Computed values

Sb₂CO₅ (space group Imm2, No. 44) by PBE+D3(BJ) => electron band mass 0.56 m_0
Al₄As₃Sb (space group Cm, No. 8) by MACE-MPA-0 (machine-learned potential) => B_0 71 GPa
Zn2Si2S3Te3 (space group C2/m), +4.5% shear strain between [001] and [010] by PBE => mean density of states in a window of roughly ±0.2 eV centred on E_F 0.290 states/eV per atom, elastic strain energy 2.400 meV/atom, shear stress τ 0.729 GPa
TiBr₃, nanosheet, uniaxially strained by +1.5% along a shortest lattice vector by PBE => work function φ 4.85 eV
Cd3HgTe4 (space group Cm), -0.5% biaxial strain in the (010) plane by PBEsol => unit-cell parameter a 16.94 angstrom, lattice constant b 4.618 angstrom, lattice parameter c 7.903 angstrom, ρ_calc 6.367 g cm⁻³, nearest-neighbor distance averaged over all atoms 2.807 angstrom, shortest Te–X distance (X in the first shell) 2.804 angstrom
HfSnS4 (space group Cmmm) by PBEsol => average volume per atom 22.7 Å³ per atom
SnSO₄ (space group Pnma, No. 62) by rVV10 => unit-cell parameter a 8.583 angstrom, lattice constant b 5.475 angstrom, lattice parameter c 7.073 angstrom, ρ_calc 4.292 g cm⁻³, nearest-neighbor distance averaged over all atoms 1.647 angstrom, shortest O–X distance (X in the first shell) 1.481 angstrom; vs experiment: a = 8.799, b = 5.319, c = 7.115 Å (diffraction, on the paper's own axes), density = 4.185 g/cm³ (calculated from X-ray cell)
Sn2PbSi (space group R3m), on the lattice of Sn2GeSi by r²SCAN => nearest-neighbor distance averaged over all atoms 2.566 angstrom, average Pb-site bond length (4 nearest neighbors) 2.637 angstrom
ScBa₂TaO₆ (space group Pmm2, No. 25) by LAK => average volume per atom 14.5 Å³ per atom
Pb₂SbTaO₆ (space group Amm2, No. 38) by PBEsol => directionally averaged hole effective mass (harmonic mean) 0.483 m_0
zinc-blende InAs (space group F4̄3m, No. 216), biaxial ε_∥ = +1.2%, (111) plane by CHGNet 0.3.0 (machine-learned potential) (remark: without LO-TO splitting) => top zone-centre optical mode 121 cm⁻¹; vs experiment: unstrained InAs (F-43m): highest zone-centre phonon = 221.8 cm⁻¹ (polycrystal, 295 K, micro-Raman)
LiFeC₂O₆ (space group R32, No. 155) by SCAN (remark: doubtful: it includes the strain energy of another functional's geometry) => formation enthalpy -1.64 eV/atom